r2SCAN run on PdP2Br6 (R-3, rhombohedral) finished: field gradient Vzz at Br = 65.04 10²¹ V/m², asymmetry η of the gradient at Br = 0.05, quadrupole resonance frequency of ⁷⁹Br = 242.8 MHz, quadrupole coupling of ⁷⁹Br = 485.5 MHz
r²SCAN+U, harmonic run on Li2NiMnO4 (I-4m2, tetragonal) finished: lowest optical phonon at Γ (negative if imaginary) by r2SCAN+U = 124 cm⁻¹, highest phonon at Γ without the LO shift by r2SCAN+U = 538 cm⁻¹, lowest phonon among the waves that double the cell (negative if imaginary) by r2SCAN+U = 83 cm⁻¹, most imaginary phonon (negative, or 0 if there is none) by r2SCAN+U = 0 cm⁻¹, top of the phonon spectrum by r2SCAN+U = 567 cm⁻¹, mean phonon frequency by r2SCAN+U = 365 cm⁻¹
r2SCAN run on Zn3FeO4 (I-42m, tetragonal) finished: volume = 11.9 Å³ per atom
r²SCAN+U run on β-Li2TiO3 (C2/c, monoclinic) finished: formation energy = -2.88 eV per atom [measured: formation enthalpy = -1671 kJ/mol, or -2.886 eV/atom (298.15 K, National Bureau of Standards selected value)]